DFT results

Q: What does MACE-MPA-0 (machine-learned potential) give for tetragonal TiFe$_2$In [P4/mmm]?
A: The bulk modulus is 128 GPa.

Q: What does GGA-PBEsol give for orthorhombic MgCdTe$_2$ [Amm2]?
A: The bulk modulus is 21 GPa.

Task: estimate the GGA-PBEsol result for CsTlAg2Br4 [I222].
Answer: bulk modulus 11 GPa

Task: estimate the r2SCAN meta-GGA result for hexagonal platinum monobismuthide (PtBi) [P6$_3$/mmc] (cell parameters taken from PtSb).
Answer: bulk modulus 187 GPa

Q: What does PET-MAD-S 1.6 (machine-learned potential) give for Zr4N3 [R-3m]?
A: The bulk modulus is 164 GPa.

Q: What does r2SCAN meta-GGA give for HfCrN [P4/nmm]?
A: The bulk modulus is 265 GPa.

Task: estimate the r2SCAN meta-GGA result for tetragonal La$_2$Ni$_3$MnSi$_4$ [P-4m2].
Answer: bulk modulus 115 GPa

Q: What does r2SCAN meta-GGA give for orthorhombic CaLaGeSn [Amm2]?
A: The bulk modulus is 55 GPa.

Q: What does PET-OMat-S (machine-learned potential) give for tetragonal Fe$_4$IrPdSi$_2$ [P-4m2]?
A: The bulk modulus is 188 GPa.

Q: What does r2SCAN meta-GGA give for K2LiSb [Cmcm]?
A: The bulk modulus is 16 GPa.

Q: What does GGA-PBEsol give for Ni2Pt [P-3m1]?
A: The bulk modulus is 242 GPa.

Q: What does HSE06 hybrid DFT give for ordered LaCuAl0.5In0.5Ga2 [Pmm2, no. 25]?
A: The bulk modulus is 80 GPa.

Q: What does r2SCAN meta-GGA give for Cs2IrF6 [P-3m1]?
A: The bulk modulus is 26 GPa.

Task: estimate the MACE-MPA-0 (machine-learned potential) result for alpha-yttrium.
Answer: bulk modulus 43 GPa
In the lab, it shows a bulk modulus of 41.2 GPa (hexagonal).

Q: What does PET-OMat-S (machine-learned potential) give for hexagonal Mg$_3$La$_3$Pt$_2$Zn [P-62m]?
A: The bulk modulus is 57 GPa.

Task: estimate the SevenNet-0 (machine-learned potential) result for trigonal Li$_2$TeF$_6$ [P-31c].
Answer: bulk modulus 35 GPa

Q: What does PET-OMAD-S (machine-learned potential) give for BaAu2HfS4 [I222]?
A: The bulk modulus is 37 GPa.

Task: estimate the MACE-MPA-0 (machine-learned potential) result for rhombohedral IrCo$_4$Al$_2$ [R3m].
Answer: bulk modulus 180 GPa

Q: What does GGA-PBEsol give for tetragonal CaFeNiSi$_2$ [I-4m2]?
A: The bulk modulus is 122 GPa.

Q: What does PET-OMat-S (machine-learned potential) give for monoclinic CoNi$_5$ [C2/m]?
A: The bulk modulus is 197 GPa.

Task: estimate the r2SCAN meta-GGA result for Au2Ge [Fm-3m] (on the lattice of Au2Si).
Answer: bulk modulus 164 GPa

Task: estimate the GGA-PBEsol result for orthorhombic Ni$_2$Cu$_7$ [Immm].
Answer: bulk modulus 182 GPa

Task: estimate the rVV10 result for CO2 [P42/mnm] (started as P41212).
Answer: bulk modulus 10 GPa
In the lab, CO2 (Pa-3) shows a bulk modulus of 8 GPa (from measured speeds of sound).

Task: estimate the PET-OMat-S (machine-learned potential) result for monoclinic CsTiSe$_2$ [C2/c].
Answer: bulk modulus 11 GPa